C5H5ClCuN2O3 (C2/c): theory against experiment

Volume. Calculations give 10.42 Å³/atom with r²SCAN+rVV10. Experiment gives 11.11 Å³/atom (293 K, diffraction).